How well do first-principles methods describe Cs4MnAs2S8 (P-1)?

Volume: calculated: HSE06 hybrid DFT 33.26 Å³/atom; r2SCAN+rVV10 30.8 Å³/atom | experiment: 32.19 Å³/atom (293 K, diffraction)